DFT results

Q: What does HSE06 give for AgCuHgI4 [I-4]?
A: The calculated energy gap is 1.99 eV.

As measured, CsPb2Cl5 (I4/mcm) has an optical gap of 4.27 eV (tetragonal layered, optical absorption).
Q: What does DD-RSH-CAM with spin-orbit coupling give for tetragonal CsPb₂Cl₅?
A: The calculated energy gap is 5.19 eV.

Q: What does HSE06 give for Ba2CuO2Cl [R-3m]?
A: The calculated energy gap is 3.88 eV.

Q: What does r²SCAN give for CaMgPd [Pnma]?
A: The calculated energy gap is 0.00 eV.